{"formula": "cubic silver oxide (Ag2O)", "sg": "Fm-3m", "xc": "DFT-PBEsol", "mean atomic volume [Å^3/atom]": 15.0, "lab value": "Ag2O (Pn-3m): volume 17.98 Å³/atom (diffraction)"}
{"formula": "B8 magnesium telluride", "case": "+2% isotropic strain within the (10-10) plane", "xc": "revPBE", "remark": "without LO-TO splitting", "highest-frequency Γ mode without LO–TO splitting [cm⁻¹]": 283}
{"formula": "monoclinic ordered Ta0.25Nb0.75C", "sg": "C2/m", "case": "under 4.5 GPa pressure", "xc": "DFT-r2SCAN", "a [Å]": 10.45, "cell length b [Å]": 3.152, "c lattice constant [Å]": 5.461, "theoretical density [g/cm^3]": 9.518, "⟨d_NN⟩ [Å]": 2.222, "smallest first-neighbour distance of tantalum [Å]": 2.216}
{"formula": "cubic vanadium nickel silicide (VNiSi)", "sg": "F-43m", "xc": "SevenNet-l3i5 (machine-learned potential)", "polycrystalline shear modulus in the Voigt-Reuss-Hill approximation [GPa]": 50.52, "E_Hill [GPa]": 142.5, "single-crystal elastic constant C11 [GPa]": 318.3, "single-crystal elastic constant C12 [GPa]": 239.0, "single-crystal elastic constant C44 [GPa]": 59.43, "Poisson's ratio (Hill)": 0.410}
{"formula": "10H-silicon carbide", "sg": "P3m1", "case": "+2% [0001] uniaxial strain, lateral dimensions fixed", "xc": "HSE06@PBE", "calculated E_gap [eV]": 2.88, "lab value": "unstrained SiC (6H): band gap 3.0 eV (indirect, approximate)"}
{"formula": "MgZnO2", "sg": "C2/m", "xc": "GW (G0W0@PBE)", "calculated E_gap [eV]": 3.69, "lab value": "MgZnO2 (alloy, P63mc): band gap 4.5 eV (film)"}
{"formula": "trigonal ordered CdSe0.75Te0.25", "sg": "P3m1", "case": "-2.4% isotropic strain within the (0001) plane", "xc": "PET-OMAD-S (machine-learned potential)", "mean atomic volume [Å^3/atom]": 28.8}
{"formula": "cubic vanadium nitride", "xc": "DFT-PBE", "DOS within ~0.2 eV of E_F [states/eV per atom]": 0.857, "mean Fermi speed [10⁵ m/s]": 4.187, "polycrystalline shear modulus in the Voigt-Reuss-Hill approximation [GPa]": 161.4, "E_Hill [GPa]": 413.7, "single-crystal elastic constant C12 [GPa]": 167.4, "single-crystal elastic constant C44 [GPa]": 129.9, "lab value": "shear modulus 159 GPa (isotropic average), Young's modulus 357 GPa (NaCl type); VN (cubic, Fm-3m): C12 142 GPa (epitaxial single-crystal film on MgO(001), 2.6 um thick, SAW velocity directional variation), C44 132 GPa (epitaxial single-crystal film on MgO(001), 2.6 um thick, SAW velocity directional variation)"}
{"formula": "rhombohedral chromium manganese telluride (CrMnTe2)", "sg": "R3m", "xc": "BLYP", "net spin moment [μB per atom]": 2.25}
{"formula": "trigonal C6Si5Ta", "sg": "P3m1", "case": "-2.4% isotropic strain within the (11-20) plane", "xc": "LAK", "calculated E_gap [eV]": 0.00}
{"formula": "cubic intermetallic MnPtNi6", "sg": "Fm-3m", "xc": "DFT-PBEsol", "E_f [eV/atom]": -0.07}
{"formula": "TiAl3O6", "sg": "R3", "xc": "DFT-PBEsol", "E_f [eV/atom]": -2.95}
{"formula": "Nb2Mo2S5Se3", "case": "sheet", "xc": "r2SCAN+rVV10", "DOS within ~0.2 eV of E_F [states/eV per atom]": 0.515}
{"formula": "tetragonal CaO2RuSe", "sg": "P4/mmm", "case": "at the lattice parameters of CaRuO2S", "xc": "DFT-PBE", "DOS within ~0.2 eV of E_F [states/eV per atom]": 0.544}
{"formula": "monoclinic cesium hafnium sulfide (Cs2HfS3)", "sg": "P2_1/m", "case": "[001] axis strained uniaxially by -2.25%", "xc": "SevenNet-l3i5 (machine-learned potential)", "strain energy [meV/atom]": 1.647, "tension-positive uniaxial stress [GPa]": -0.750}
{"formula": "trigonal germanium carbide (GeC)", "sg": "P3m1", "case": "-3% isotropic strain within the (0001) plane", "xc": "DFT-PBEsol", "hole eff. mass (directional harmonic avg.) [m0]": 0.471, "strain energy [meV/atom]": 35.16, "average in-plane stress (tensile positive) [GPa]": -16.73}
{"formula": "MnFeNi6", "sg": "P4/mmm", "case": "-3% biaxial strain in the (001) plane", "xc": "DFT-PBEsol", "net spin moment [μB per atom]": 1.17}
{"formula": "In2GaAlN4", "sg": "Pm", "case": "+1% uniaxial strain along [001]", "xc": "DFT-PBEsol", "a [Å]": 5.463, "cell length b [Å]": 3.320, "c lattice constant [Å]": 5.826, "theoretical density [g/cm^3]": 6.010, "⟨d_NN⟩ [Å]": 1.967, "smallest first-neighbour distance of gallium [Å]": 1.922}
{"formula": "rock-salt titanium nitride", "sg": "Fm-3m", "case": "[111] axis strained uniaxially by +1.5%", "xc": "DFT-PBEsol", "DOS within ~0.2 eV of E_F [states/eV per atom]": 0.405, "mean Fermi speed [10⁵ m/s]": 7.288, "strain energy [meV/atom]": 2.728, "tension-positive uniaxial stress [GPa]": 6.240}
{"formula": "trigonal ordered InTe0.5Se0.5", "sg": "P3m1", "xc": "r2SCAN+D3(BJ)", "E_f [eV/atom]": -0.54}
{"formula": "monoclinic platinum nickel germanide (PtNiGe2)", "sg": "P2_1/m", "case": "+1% isotropic strain within the (001) plane", "xc": "PW91", "DOS within ~0.2 eV of E_F [states/eV per atom]": 0.373}
{"formula": "monoclinic lutetium scandium tantalum oxide (LuScTa2O8)", "sg": "P2", "case": "-0.8% isotropic strain within the (001) plane", "xc": "DFT-PBE", "mean atomic volume [Å^3/atom]": 12.2}
{"formula": "orthorhombic nickel cobalt silicide (NiCo3Si8)", "sg": "Cmmm", "case": "-0.8% isotropic strain within the (010) plane", "xc": "DFT-PBE", "DOS within ~0.4 eV of E_F [states/eV per atom]": 0.267, "strain energy [meV/atom]": 0.983, "average in-plane stress (tensile positive) [GPa]": -1.613}
{"formula": "fcc cobalt", "xc": "DFT-r2SCAN", "incompressibility [GPa]": 208, "lab value": "bulk modulus 182 GPa (300 K)"}
{"formula": "alpha-alumina", "sg": "R-3c", "case": "-3.6% biaxial strain parallel to (0001), zero out-of-plane strain", "xc": "DFT-PBE", "conduction-band effective mass [m0]": 0.41}
{"formula": "fluorite-type cobalt disilicide", "case": "+1.2% isotropic strain within the (001) plane", "xc": "DFT-r2SCAN", "frequency of the lowest Γ-point optical mode (negative values denote imaginary frequencies) [cm⁻¹]": 323.9}
{"formula": "orthorhombic ordered Ge0.5Si0.5O2", "sg": "Cmmm", "xc": "SevenNet-0 (machine-learned potential)", "E_f [eV/atom]": -2.13}
{"formula": "orthorhombic ordered PbZr0.5Ti0.5O3", "sg": "Pmm2", "case": "+0.5% isotropic strain within the (001) plane", "xc": "DFT-HSE06", "calculated E_g^dir [eV]": 3.616}
{"formula": "SiGe5", "sg": "I-4m2", "case": "at 3 GPa", "xc": "PET-OMAD-S (machine-learned potential)", "frequency of the lowest Γ-point optical mode (negative values denote imaginary frequencies) [cm⁻¹]": 69.87}
{"formula": "monoclinic CuOSSr", "sg": "Pm", "case": "[100] axis strained uniaxially by -1%", "xc": "MACE-MPA-0 (machine-learned potential)", "strain energy [meV/atom]": 0.324, "tension-positive uniaxial stress [GPa]": -0.554}
{"formula": "NiCuAl2", "sg": "P4/mmm", "case": "+2% biaxial strain in the (001) plane", "xc": "DFT-PBE", "DOS within ~0.2 eV of E_F [states/eV per atom]": 0.261, "strain energy [meV/atom]": 4.268, "average in-plane stress (tensile positive) [GPa]": 2.581}
{"formula": "tetragonal intermetallic Li3Cr2Zn3", "sg": "P4mm", "case": "+0.5% isotropic strain within the (001) plane", "xc": "DFT-PBE", "mean atomic volume [Å^3/atom]": 15.9}